Simulation summary

formula, symmetry, system, functional, remark, result, measured
Hf2PdSi2, Immm, -, SevenNet-l3i5 (machine-learned potential), -, heat of formation -0.88 eV atom⁻¹, -
ZrPtSi, Pnma, "As(Si) center, sublattice concentration 1/8", DFT-r2SCAN, -, substitutional energy 0.57 eV, -
Hf2ZnIn, -, "(110) surface slab, approx. thickness 8 Å, Al instead of the outermost In", DFT (LDA), -, DOS within ~0.2 eV of EF 0.888 states/eV per atom, -
InI2, -, "(001) surface slab, approximately 11 Å thick", DFT (LDA), -, conduction band minimum below the vacuum level 4.18 eV, -
Ir4Ni, R-3m, "(0001) surface, 10.7 Å film", DFT-PBEsol, -, DOS within ~0.2 eV of EF 1.634 states/eV per atom, -
ScCoCuSn, F-43m, -, DFT (LDA), -, DOS within ~0.4 eV of EF 0.731 states/eV per atom, -
Y2CuNi3Ge4, P-4m2, -, DFT (LDA), -, DOS within ~0.4 eV of EF 0.463 states/eV per atom, -
TaWSSe3, P-3m1, "I(Se) center (site 2 of 3), sublattice concentration 1/18", MS-PBEl, -, DOS within ~0.4 eV of EF 0.318 states/eV per atom, -
Mg3ZrPt2, Pmc21, "neutral V(Mg) center (next to 6 Mg, 4 Pt and 2 Zr), 24 atoms per supercell", r2SCAN+SOC, -, DOS within ~0.4 eV of EF 0.497 states/eV per atom, -
Ca2Au4AgAl3, P-4m2, "neutral Au vacancy (site 1 of 3), 30-atom cell", r2SCAN+rVV10, -, DOS within ~0.4 eV of EF 0.397 states/eV per atom, -
HfPo, P63/mmc, -, PET-MAD-S 1.6 (machine-learned potential), -, cell volume per atom 25.3 Å³ per atom, volume 23.95 Å³/atom (diffraction)
Ba3MoO6, C2/m, "P(O) center (4-fold site), sublattice concentration 1/18", DFT-r2SCAN, -, calculated widest gap in the density of states around EF 1.093 eV; calculated energy of the lowest unoccupied state relative to the highest occupied state 1.093 eV, -
Hf5Ge4, P63/mcm, -, N12, -, DOS within ~0.4 eV of EF 0.455 states/eV per atom, -
Ga2TeSe2, P1, -, DFT-r2SCAN, doubtful, electron effective mass 0.18 m0, -
Hf2TaMoSi2, Pmc21, "(010) slab, film thickness 16.5 Å", SevenNet-l3i5 (machine-learned potential), -, surface energy σ 2.15 J/m^2, -
Hf2TlC MAX phase, -, "(10-10) slab, film thickness 5.7 Å", DFT-HSE06, -, calculated E_gap 0.00 eV, -